Simulation summary

InScO₃ (100) (space group C2/m) (5.7 Å thick film) was studied in DFT (LDA) (remark: doubtful: it includes the strain energy of another functional's geometry), where its surface energy equals 1.3 J m⁻².
Within WC, Fe replacing Ni in NiAl (space group R3̄m) (+1.6% biaxial strain in the (0001) plane (cubic {111}), 1 in 16 substituted) is found to have an electronic density of states near the Fermi level (within about 0.4 eV) of 0.533 states/eV per atom, a spin polarisation in the vicinity of the Fermi level of -8.56 %, a total magnetization of the cell of 1.856 Bohr magnetons and a maximum spin magnetic moment on a single atom of 1.878 Bohr magnetons.
Within DFT-PBE, a neutral In vacancy in beta-NaFeO2-type LiInSe₂ (cell size N_atoms = 32) is found to have a mean radial displacement of the defect's first coordination shell (positive outward) of -0.451 Å and a largest atomic shift in the host crystal of 0.995 Å.
Within DFT-r2SCAN, Sb replacing Se in Mg₃SSe₂ (space group I4̄m2) (10% Sb-doped) is found to have a total magnetization of the cell of 0.998 Bohr magnetons and a maximum spin magnetic moment on a single atom of 0.292 Bohr magnetons.
CuSe₂ (space group Pnnm) was studied in DFT-PBE, where its cell volume per atom equals 20 Å³/atom. As measured, CuSe2 (Pnnm) has a volume of 19.43 Å³/atom (diffraction).
Within PW91, C49 HfSi₂ (110) (space group Cmcm) (14.3 Å thick film) is found to have a work function Φ of 3.0 eV. As measured, HfSi2 (Cmcm) has a work function of 4.51 eV (298 K).
Within MACE-MPA-0 (machine-learned potential), neutral Ti on the Mo site in Ti₂MoNi (space group Fm3̄m) (32-atom supercell, elemental reference states) is found to have a formation enthalpy of 0.9 eV.
Within rev-vdW-DF2, neutral Si on the Ge site in ordered Sn₀.₅Ge₀.₂₅Si₀.₂₅O₂ (space group Cmm2) (48-atom supercell, elemental reference states) (remark: doubtful: it includes the strain energy of another functional's geometry) is found to have a formation enthalpy of -2.8 eV.
Within DFT-PBEsol, the (110) surface of tetragonal zircon BiVO4 (space group I41/amd) (7.7 Å film) is found to have a surface energy of 0.6 J m⁻².
A neutral W vacancy in WS₃ (space group Imma) (cell size N_atoms = 32) was studied in DFT-PBEsol, where its electronic density of states near the Fermi level (within about 0.4 eV) equals 0.528 states/eV per atom.
The (100) surface of Ga3PAsSb (space group Imm2) (4.1 Å film) was studied in DFT-PBE, where its mean NN distance equals 2.412 Å, its extent of the slab's atomic coordinates along the surface normal equals 4.249 Å and its closest atom–atom distance equals 2.302 Å.
Within DFT-PBEsol, a neutral Ir vacancy in IrCu₇ (space group P4/mmm) (cell size N_atoms = 32) is found to have a mean radial displacement of the defect's first coordination shell (positive outward) of -0.043 Å and a largest atomic shift in the host crystal of 0.046 Å.
Within DFT-PBEsol, the (100) surface of LaNi2SnSi (space group I4mm) (4.3 Å film) is found to have an electronic density of states near the Fermi level (within about 0.2 eV) of 0.690 states/eV per atom.
Within DFT-r2SCAN, ZrTiGe2Si2 (space group F222) is found to have a unit-cell edge length a of 5.049 Å, a b-axis lattice constant of 8.673 Å, a c of 8.872 Å, a ρ_calc of 5.821 g/cc, a mean NN distance of 2.637 Å and a mean bond length at the Ti site for 10-fold coordination of 2.808 Å.
Within SevenNet-l3i5+D3(BJ) (machine-learned potential), Y replacing Ca in CaHF (space group F4̄3m) (on 1 of 8 sublattice sites) is found to have an energy of substitution of 0.1 eV.
A neutral Sn vacancy (site 1 of 2) in CsRbPb₂Sn₂O₇ (space group P3) (cell size N_atoms = 26) was studied in DFT-PBEsol, where its total magnetization of the cell equals 4 Bohr magnetons and its maximum spin magnetic moment on a single atom equals 0.893 Bohr magnetons.
The (112̄0) face of alpha-alane (AlH₃) (4.5 Å thick film) was studied in PBE+D3, where its theoretical VBM–CBM gap equals 3.0 eV. Experimentally, bulk AlH3 (R-3c) has an optical gap of 3.72 eV (powder, UV-vis diffuse reflectance absorption edge).
Within DFT-PBE, a neutral H interstitial in HfTaC2 (space group R-3m) (28-atom cell) is found to have an electronic density of states near the Fermi level (within about 0.4 eV) of 0.255 states/eV per atom.
Se replacing S (next to 3 Bi) in BiSb₃S₂Te₄ (space group Cm) (on 1 of 6 sublattice sites) was studied in PBE+D3(BJ), where its energy of substitution equals 0.1 eV.
Ti₂CoNiSi₂ (space group P2₁/m) was studied in revPBE (remark: doubtful: it includes the strain energy of another functional's geometry), where its E_f equals -0.8 eV atom⁻¹.
ordered Cd₀.₅Hg₀.₅Te (112̄0) (space group P3m1) (9.2 Å thick film) was studied in DFT-PBEsol, where its surface energy equals 0.2 J m⁻².
Within DFT-PBE, ordered Hf₀.₅Zr₀.₅O₂ (010) (space group Pc) (15.7 Å thick film) is found to have a CBM depth below vacuum of 3.5 eV.
A nanosheet of CaH₂O₂ (space group P3̄m1) (N = 2 layers) was studied in r2SCAN+D3(BJ), where its CBM depth below vacuum equals 0.7 eV.
Within DFT-PBEsol, a neutral H vacancy in BaTlSiH (space group P3m1) (cell size N_atoms = 36) is found to have a largest atomic shift in the host crystal of 0.144 Å.